Calculated properties

barium fluoride phosphate (Ba5(PO4)3F) (P6_3/m); HSE06; computed VBM–CBM gap: 6.92 eV
Ag5SbSe4 (Cmc2_1); HSE06; computed VBM–CBM gap: 0.86 eV
KSr2NbO5 (Immm); r2SCAN; computed VBM–CBM gap: 3.29 eV
Sr2CaSn2 (C2/m); HSE06; computed VBM–CBM gap: 0.00 eV
tin(II) metaphosphate (SnP2O6) (Cc); HSE06; computed VBM–CBM gap: 4.94 eV
Pd2TeO6 (P42/mnm); r2SCAN; computed VBM–CBM gap: 0.00 eV
ordered Hf0.75Zr0.25O2 (P-1); HSE06; computed VBM–CBM gap: 5.51 eV
Sn2ClF3 (P2_1/m); HSE06; computed VBM–CBM gap: 3.95 eV
FrAs4O6Br (P6/mmm); HSE06; computed VBM–CBM gap: 4.24 eV
ZnIn2Se4 (I-4); GW (G₀W₀@r2SCAN); computed VBM–CBM gap: 2.22 eV [experiment: band gap = 1.82 eV]
YNi2In (P6_3/mmc); r2SCAN; computed VBM–CBM gap: 0.00 eV
TlMnSe2 (R-3m); HSE06; computed VBM–CBM gap: 0.00 eV
spinel zinc cobaltite; HSE06; computed VBM–CBM gap: 3.95 eV [experiment: ZnCo2O4 (Fd-3m): band gap = 1.3 eV (film, x-ray photoemission and absorption with optical spectroscopy)]
lanthanum fluorocarbonate (La(CO3)F) (P-62m); HSE06; computed VBM–CBM gap: 6.84 eV
FeSb2F8 (P-1); HSE06; computed VBM–CBM gap: 3.92 eV
CaHf2N3 (P63/mmc); HSE06; computed VBM–CBM gap: 0.00 eV
Co2RuInN (P4/mmm); HSE06; computed VBM–CBM gap: 0.00 eV
Tl2GeBr2F2 (I4/mmm); HSE06; computed VBM–CBM gap: 3.16 eV
NbCuZn (P2_1/m); r2SCAN; computed VBM–CBM gap: 0.00 eV
Sr2NbN3 (Cmc21); HSE06; computed VBM–CBM gap: 3.41 eV
Li2PdTeO6 (R3); r2SCAN; computed VBM–CBM gap: 2.34 eV
C20H24CdCl2N4O10 (P-1); r2SCAN+rVV10; computed VBM–CBM gap: 2.05 eV
LiBC2O4F2 (Cmcm); GW (G₀W₀@r2SCAN); computed VBM–CBM gap: 8.41 eV
C14 Laves phase TiFe2; r2SCAN; computed VBM–CBM gap: 0.00 eV